DFT results

formula, space group, case, theory, cell volume per atom [Å³ per atom], experiment
TiNiGe2Si2, F222, -, PBEsol, 14.0, -
B3 magnesium telluride, -, -, PBE+SOC, 35.0, MgTe (P63mc): volume = 32.42 Å³/atom (diffraction)
La2ScAlO6, P4/mmm, pressure: 7.5 GPa, SevenNet-l3i5 (machine-learned potential), 11.7, -
Si5CGe4, I-4m2, ε_biax = -1% in the (001) plane, PET-OMAD-S (machine-learned potential), 18.3, -
CsYMoWO8, P3m1, -, RPBE, 24.5, -
SnNbMoSe6, P3m1, pressure: 4 GPa, rev-vdW-DF2, 20.9, -
ScAlN2, P-6m2, -, PET-OMAD-S (machine-learned potential), 11.6, -
bismuth oxysulphide (Bi2O2S), I4/mmm, -, PBEsol, 17.4, -
TiGe3O8, C2/m, -, PBEsol, 9.7, -
Hf3Ti3N4O6, Cm, -1.2% biaxial strain in the (001) plane, SevenNet-l3i5+D3(BJ) (machine-learned potential), 12.5, -
B2 MgAu, Pm-3m, -, r2SCAN, 17.4, volume = 17.31 Å³/atom (diffraction)
InGaN2, R3m, ε_biax = -2.4% in the (0001) plane, GFN1-xTB (tight binding), 14.5, -